First-principles data

WC run on manganese diboride (P6/mmm, hexagonal) finished: density of states within about 0.4 eV of the Fermi level = 0.256 states/eV per atom, largest spin moment on one atom = 2.117 μB [lab value: ordered moment = 2.6 μB (powder, for Mn, neutron diffraction)]
r2SCAN run on CrNaSe2 (R-3m, rhombohedral), cadmium dopant on a sodium site, 1-in-7 replacement finished: net spin moment of the cell = 22 μB, largest spin moment on one atom = 3.280 μB
HSE06@PBE run on (10-11) lithium zirconium nitride surface (P-3m1, trigonal), 5.0 Å thick layer finished: calculated smallest direct gap = 2.402 eV
r2SCAN+rVV10 run on brucite-type H2FeO2, freestanding sheet, 2 layers thick finished: ionization potential = 1.24 eV
SevenNet-0 (machine-learned potential) run on (1 1 0) calcium dihydride surface (Fm-3m, cubic), 5.7 Å thick layer finished: surface energy = 0.60 J/m2
PBEsol run on (1 1 0) niobium monophosphide surface (I4_1md, tetragonal), 3.5 Å thick layer finished: work function = 4.34 eV
WC run on (1 1 0) rock salt zirconium(III) nitride surface (Fm-3m, cubic), 6.4 Å thick layer finished: density of states within about 0.2 eV of the Fermi level = 0.461 states/eV per atom
PET-MAD-S 1.6 (machine-learned potential) run on TaNbO5 (Pm), W substituting for Nb, 1 in 4 finished: substitution energy = 2.06 eV
PBE run on NbTaC2 (P-6m2, hexagonal), phosphorus dopant on a carbon site (next to 3 Nb and 2 Ta), 1-in-16 replacement finished: density of states within about 0.4 eV of the Fermi level = 0.416 states/eV per atom
MEAM (force field) run on (1 1 0) Cu3Pt surface (Pmmm, orthorhombic), 8.7 Å thick layer finished: surface energy = 1.40 J/m2
PBE run on CrFeTe2 (P3m1), In substituting for Fe (site 3 of 3), 11.1% In finished: lattice constant a = 4.136 Å, lattice constant c = 16.94 Å, mean distance from the doped site to its 8 nearest neighbours = 2.915 Å, change in volume per atom = 4.630 %
PET-MAD-S 1.6 (machine-learned potential) run on Al2In2AsPSb2 (Pm, monoclinic) finished: longitudinal speed of sound in a polycrystal = 4.397 km/s, transverse speed of sound in a polycrystal = 2.393 km/s, elastic Debye temperature = 261.7 K
PBEsol run on Tl3SiF7 (P4/mbm) finished: formation energy = -2.45 eV/atom
MACE-MPA-0 (machine-learned potential) run on PtTiSe2Te2, antimony dopant on a tellurium site (next to 3 Ti) in a sheet, 1-in-8 replacement finished: substitution energy = 1.08 eV
PBEsol run on FePO3 (R3m, rhombohedral) finished: lattice constant a = 5.454 Å, lattice constant c = 7.373 Å
PET-OMat-S (machine-learned potential) run on Ni3Co2Fe5 (P2/m, monoclinic) finished: shear modulus (Hill average) = 61.52 GPa, Young's modulus (Hill average) = 163.3 GPa, Poisson's ratio (Hill average) = 0.327, longitudinal speed of sound in a polycrystal = 5.311 km/s, transverse speed of sound in a polycrystal = 2.693 km/s, elastic Debye temperature = 401.4 K
PBE+D3(BJ) run on MoSTe (P-3m1, trigonal), neutral molybdenum vacancy (next to 6 S), cell size N_atoms = 36 finished: mean outward shift of the defect site's first shell of neighbours = 0.203 Å, largest shift of a host atom = 0.418 Å
r2SCAN run on (0 1 0) SnSiO4 surface (Cmmm, orthorhombic), 9.8 Å thick layer finished: surface energy = 1.52 J/m2
LDA run on (11-20) beta-potassium bismuth disulfide surface, 12.3 Å thick layer finished: electron affinity = 2.89 eV
PBE run on Ti3NbC4 (R-3m, rhombohedral), phosphorus dopant on a carbon site (next to 3 Nb and 3 Ti), doped with 6.25% phosphorus finished: density of states within about 0.4 eV of the Fermi level = 0.263 states/eV per atom
PBE run on ZnCd3S4 (P-43m), Br substituting for S, 1 in 16 finished: lattice constant a = 5.862 Å, mean distance from the doped site to its 4 nearest neighbours = 2.856 Å, change in volume per atom = 2.854 %
PBE run on Sn2ZnCdO6 (R3, rhombohedral) finished: elastic constant C33 = 157.7 GPa, elastic constant C44 = 18.28 GPa, Poisson's ratio (Hill average) = 0.370, longitudinal speed of sound in a polycrystal = 5.085 km/s, transverse speed of sound in a polycrystal = 2.308 km/s, elastic Debye temperature = 332.2 K
PBE run on (11-20) W2NbCN2 surface (P-6m2, hexagonal), 8.7 Å thick layer finished: calculated band gap = 0.00 eV
PET-OMAD-S (machine-learned potential) run on TaW2Mo2 (Fmm2), (010) surface, 6.8 Å film finished: surface energy = 3.16 J/m2
PBEsol run on Mg3Se2S (Cmc2_1, orthorhombic) finished: hole mass (harmonic mean over directions) = 0.585 m_e
PBEsol run on NbHfN2 (P3m1, trigonal), titanium dopant on a hafnium site, 1-in-9 replacement finished: lattice constant a = 3.015 Å, lattice constant c = 5.476 Å, mean distance from the doped site to its 6 nearest neighbours = 2.213 Å, change in volume per atom = -0.955 %
LDA run on A15 AlMo3 (Pm-3n, cubic), neutral aluminum on the molybdenum site, 32-atom supercell, Mo-rich conditions (remark: doubtful: it includes the strain energy of another functional's geometry) finished: formation energy = 1.97 eV
PBE0@PBE run on yttrium monoaluminate (R-3c, rhombohedral) finished: calculated smallest direct gap = 7.750 eV
r2SCAN run on ScMg2 (P6_3/mmc, hexagonal) finished: density of states within about 0.4 eV of the Fermi level = 0.965 states/eV per atom
PBEsol run on CuAl, (110)-oriented film, ca. 8 Å thick, outermost aluminum exchanged for iridium finished: work function = 5.05 eV
HSE06 run on SnTi3Na8O12 (C2, monoclinic) (remark: doubtful: it includes the strain energy of another functional's geometry) finished: energy of mixing from Na2TiO3 and Na2SnO3 in the C2/c structure = 14.30 meV/atom
PBEsol run on RbAsO3 (Pm-3m, cubic) finished: density of states within about 0.4 eV of the Fermi level = 0.308 states/eV per atom, shear modulus (Hill average) = 115.3 GPa, Young's modulus (Hill average) = 261.7 GPa, elastic constant C11 = 245.8 GPa, elastic constant C12 = 55.95 GPa, elastic constant C44 = 131.4 GPa